{"formula": "fcc iridium(001) slab", "sg": "Fm-3m", "case": "d_slab = 17.3 Å", "xc": "LDA", "remark": "doubtful: it includes the strain energy of another functional's geometry", "surface formation energy [J m⁻²]": 3.9}
{"formula": "rhombohedral Al6GaN7", "sg": "R3m", "case": "point defect Hg_Al (site 4 of 6), 5.56% Hg doping", "xc": "PBEsol", "computed largest energy gap near the Fermi level [eV]": 2.514, "computed E_LUMO − E_HOMO [eV]": 0.000}
{"formula": "AlNb2C MAX phase", "sg": "P63/mmc", "case": "neutral point defect V_Nb, periodic cell with 32 atoms", "xc": "PBE", "D(E) averaged from about 0.4 eV below to about 0.4 eV above E_F [states/eV per atom]": 0.403}
{"formula": "trigonal ordered Sn0.25Si0.25Ge0.5", "sg": "P3m1", "xc": "PBE", "D(E) averaged from about 0.4 eV below to about 0.4 eV above E_F [states/eV per atom]": 0.119}
{"formula": "1T-titanium(IV) telluride", "sg": "P-3m1", "case": "nanosheet, N = 3 layers", "xc": "LDA", "work function Φ [eV]": 5.0, "lab value": "TiTe2 (1T-CdI2 type, P-3m1): work function = 5.5 eV ((001) face, very-low-energy electron diffraction)"}
{"formula": "monoclinic ordered NiGe0.5Si0.5(100) slab", "sg": "P21", "case": "d_slab = 13.8 Å", "xc": "PBEsol", "work function Φ [eV]": 4.6}
{"formula": "Na4TiO4", "sg": "P-1", "xc": "LAK", "remark": "doubtful: it includes the strain energy of another functional's geometry", "formation energy per atom [eV per atom]": -2.4}
{"formula": "MgO", "sg": "Fm-3m", "case": "(110) surface, 6.0 Å film", "xc": "PBEsol", "remark": "doubtful: it includes the strain energy of another functional's geometry", "surface formation energy [J m⁻²]": 2.3, "lab value": "MgO (Fm-3m): mean surface energy = 1 J/m² (298 K, in vacuum)"}
{"formula": "tetragonal NiPtSi(100) slab", "sg": "I-4m2", "case": "d_slab = 9.7 Å", "xc": "SevenNet-0 (machine-learned potential)", "surface formation energy [J m⁻²]": 1.4}
{"formula": "orthorhombic SnHfGe2O8", "sg": "C222", "xc": "PBE", "transverse sound velocity v_t of the polycrystalline aggregate [km s⁻¹]": 3.082, "θ_D from elastic constants [K]": 442.3}
{"formula": "hexagonal molybdenum(IV) telluride", "case": "nanosheet, 1L", "xc": "LDA", "remark": "doubtful", "average electron effective mass [m_0]": 0.57}
{"formula": "rhombohedral ScInNP", "sg": "R3m", "xc": "PBEsol", "length of lattice vector a [Å]": 3.757, "c [Å]": 18.81}